Computed values

DFT (r2SCAN) predicts that ZrZnInAl (space group Pmmm) has an electron-phonon coupling constant λ of 0.185 and an electrons' mean free path at 300 K of 21.76 nm. DFT (PBEsol) predicts that Zr$_3$Ga (space group Pm$\bar{3}$m) (keeping the Zr$_3$Sn lattice) (remark: doubtful: two programs disagree under PBEsol) has an electron-phonon coupling constant λ of 0.456. DFT (r2SCAN) predicts that NbSb (space group P2$_1$3) (remark: doubtful) has an electron-phonon coupling constant λ of 0.997 and an electrons' mean free path at 300 K of 1.408 nm. DFT (r2SCAN) gives NiPdGaAl (space group F-43m) an electron-phonon coupling constant λ of 0.552 and an electrons' mean free path at 300 K of 9.083 nm. DFT (PBEsol) predicts that Cu (space group Fm-3m) (+3.6% shear strain between [001] and [110]) has an electron-phonon coupling constant λ of 0.121 and an electrons' mean free path at 300 K of 40.72 nm. In experiments on unstrained Cu (Fm-3m), the electron–phonon coupling constant is 0.08 (femtosecond pump-probe reflectivity). DFT (r2SCAN) predicts that ScZrZn$_2$ (space group Fm$\bar{3}$m) has an electron-phonon coupling constant λ of 0.394 and an electrons' mean free path at 300 K of 3.267 nm. DFT (r2SCAN) gives Ti$_3$NbAl$_4$ (space group C2) (remark: doubtful) an electron-phonon coupling constant λ of 0.627 and an electrons' mean free path at 300 K of 1.933 nm. DFT (PBEsol) predicts that LaAuGa (space group Imm2) has an electron-phonon coupling constant λ of 0.315 and an electrons' mean free path at 300 K of 7.001 nm. DFT (r2SCAN) gives Pt$_2$CuZn (space group Pmmm) an electron-phonon coupling constant λ of 0.173 and an electrons' mean free path at 300 K of 25.41 nm. DFT (PBEsol) gives Zr$_2$TiC$_3$ (space group Immm) an electron-phonon coupling constant λ of 0.210 and an electrons' mean free path at 300 K of 16.85 nm. DFT (r2SCAN) gives WRuCu$_2$ (space group Ama2) an electron-phonon coupling constant λ of 0.572 and an electrons' mean free path at 300 K of 3.585 nm. DFT (r2SCAN) gives antiperovskite Sc$_3$InN (space group Pm$\bar{3}$m) an electron-phonon coupling constant λ of 0.171 and an electrons' mean free path at 300 K of 9.785 nm. DFT (PBEsol) predicts that rock-salt NbC (space group Fm$\bar{3}$m) has an electron-phonon coupling constant λ of 0.806 and an electrons' mean free path at 300 K of 4.087 nm. When it is measured, the electron–phonon coupling constant is 0.6 (rock salt, powder, by McMillan's formula, specific heat and Tc with McMillan formula). DFT (r2SCAN) predicts that HfV$_2$Mo$_3$ (space group Cmmm) has an electron-phonon coupling constant λ of 0.669 and an electrons' mean free path at 300 K of 4.551 nm. DFT (r2SCAN) gives Nb2W2CN3 (space group Pmm2) an electron-phonon coupling constant λ of 0.729 and an electrons' mean free path at 300 K of 3.425 nm. DFT (r2SCAN) predicts that CoPtSi$_2$ (space group Pmc2$_1$) has an electron-phonon coupling constant λ of 0.279 and an electrons' mean free path at 300 K of 9.342 nm. DFT (r2SCAN) predicts that MgSc$_2$Ag (space group Fm$\bar{3}$m) has an electron-phonon coupling constant λ of 0.428 and an electrons' mean free path at 300 K of 4.172 nm. DFT (r2SCAN) predicts that V$_6$AlSn (space group Amm2) (remark: doubtful) has an electron-phonon coupling constant λ of 0.536 and an electrons' mean free path at 300 K of 1.706 nm. DFT (r2SCAN) gives BaZnGa (space group Imm2) (on the lattice of SrZnGa) an electron-phonon coupling constant λ of 0.927 and an electrons' mean free path at 300 K of 4.339 nm. DFT (r2SCAN) predicts that NbTiSi$_2$ (space group Amm2) has an electron-phonon coupling constant λ of 0.467 and an electrons' mean free path at 300 K of 5.126 nm. DFT (PBEsol) predicts that MgRh$_2$Ga (space group Fm$\bar{3}$m) has an electron-phonon coupling constant λ of 0.104 and an electrons' mean free path at 300 K of 33.48 nm. DFT (r2SCAN) gives TiRu$_2$Al$_3$ (space group Pm) an electron-phonon coupling constant λ of 0.322 and an electrons' mean free path at 300 K of 6.968 nm. DFT (r2SCAN) predicts that PtCoO$_2$ (space group R$\bar{3}$m) ([1$\bar{1}$00], [11$\bar{2}$0] shear strain component = +4.5%) has an electron-phonon coupling constant λ of 0.075 and an electrons' mean free path at 300 K of 58.05 nm. DFT (PBEsol) gives Ti$_4$N$_3$O (space group Cmmm) an electron-phonon coupling constant λ of 0.485 and an electrons' mean free path at 300 K of 5.096 nm.